Computed values

Q: What does HSE06 hybrid DFT give for NiB4 (R-3m)?
A: The formation enthalpy is -0.04 eV per atom.

Q: What does LDA (VWN) give for MgPdAu6 (I4/mmm)?
A: The density of states within about 0.2 eV of the Fermi energy is 0.310 states/eV per atom.

Task: estimate the DFT (PBEsol) result for TiWSi (I4mm).
Answer: formation enthalpy -0.39 eV per atom

Task: estimate the r²SCAN+rVV10 result for GeSc2STe3 (R3m).
Answer: lowest optical phonon frequency at Γ (imaginary shown as negative) 35.47 cm-1

Task: estimate the HSE06 hybrid DFT result for InGaN2 (R-3m) (on the lattice of ScGaN2).
Answer: theoretical direct band gap 2.202 eV
In the lab, In0.5Ga0.5N (alloy, wurtzite, P63mc) shows a band gap of 1.75 eV (film, 295 K, optical absorption).

Q: What does MACE-MPA-0 (machine-learned potential) give for Cu4AlGaS6 (Cm)?
A: The cell volume per atom is 18.6 Å³/atom.

Task: estimate the vdW-DF3-opt1 result for Cd2Mg2STe3 (P3m1).
Answer: conduction-band effective mass 0.14 m0

Task: estimate the r2SCAN meta-GGA result for Fe3Ge (Pm-3m) (-3% uniaxial strain along [111]).
Answer: unit-cell parameter a 3.647 Å, density ρ 8.229 g/cm³, nearest-neighbor distance averaged over all atoms 2.547 Å, minimum first-shell distance around Ge 2.547 Å, longest Ge–X distance (X = first-shell neighbor) 2.611 Å and mean strain normal to the load axis 0.707 %
Experiment gives unstrained Fe3Ge (cubic L1_2 (ε1), Pm-3m) a = 3.66 Å.

Task: estimate the r2SCAN meta-GGA result for Ca2PtH4 (I4/mmm).
Answer: formation enthalpy -0.71 eV per atom

Task: estimate the HSE06 hybrid DFT result for Au2Cu2In (C2/m).
Answer: density of states within about 0.2 eV of the Fermi energy 0.244 states/eV per atom

Task: estimate the PET-OMat-S (machine-learned potential) result for Nb5Cu (Cmmm).
Answer: cell volume per atom 17.4 Å³/atom

Task: estimate the HSE12 result for AgAl2O3Br (Cm) (remark: without LO-TO splitting).
Answer: highest optical phonon frequency at Γ 903 cm-1

Task: estimate the HSE06 hybrid DFT result for CaPdAlSi2 (I-4m2).
Answer: formation enthalpy -0.68 eV per atom

Q: What does DFT (PBEsol) give for defect chalcopyrite manganese gallium selenide (-3.6% isotropic strain within the (001) plane) (remark: without LO-TO splitting)?
A: The highest optical phonon frequency at Γ is 255 cm-1.
As measured, unstrained MnGa2Se4 (I-4) has a highest zone-centre phonon of 255.3 cm⁻¹ (single crystal, 295 K, polarised Raman).

Q: What does HISS give for TiVN (P4/mmm) (using the TiTaN cell parameters)?
A: The density of states within about 0.2 eV of the Fermi energy is 0.290 states/eV per atom and the mean Fermi velocity ⟨vF⟩ is 4.181 10⁵ m/s.

Task: estimate the HSE06 hybrid DFT result for Zr3TaV4Ge4 (I4mm).
Answer: lowest optical phonon frequency at Γ (imaginary shown as negative) 106.9 cm-1

Q: What does rSCAN give for NbMn4Al (F-43m) (remark: doubtful: it includes the strain energy of another functional's geometry)?
A: The formation enthalpy is 0.06 eV per atom.

Task: estimate the r²SCAN+D3(BJ) result for RaSrPd2O6 (P3m1).
Answer: mean electronic dielectric constant ε∞ 5.268 and directionally averaged long-wavelength refractive index 2.295

Q: What does DFT-LDA give for TeN2 (Fd-3m)?
A: The lowest optical phonon frequency at Γ (imaginary shown as negative) is -237.6 cm-1.

Task: estimate the r²SCAN+rVV10 result for FrFeF6 (R-3m) (remark: doubtful).
Answer: conduction-band effective mass 5.35 m0

Q: What does SevenNet-l3i5+D3(BJ) (machine-learned potential) give for BaTiTa2O8 (C2/m) (remark: without LO-TO splitting)?
A: The highest optical phonon frequency at Γ is 901 cm-1.

Task: estimate the r2SCAN meta-GGA result for NaTaAs2 (I-42d).
Answer: lowest optical phonon frequency at Γ (imaginary shown as negative) 42.03 cm-1

Task: estimate the r2SCAN meta-GGA result for TaNbNi (Ima2).
Answer: density of states within about 0.2 eV of the Fermi energy 0.994 states/eV per atom, Drude ħω_p (rms average over x, y and z) 3.796 eV and mean ρ0 × λ over crystal directions 10.64 10⁻¹⁶ Ω m²

Q: What does PET-OMAD-S (machine-learned potential) give for AlRhPdZn (F-43m)?
A: The cell volume per atom is 13.4 Å³/atom.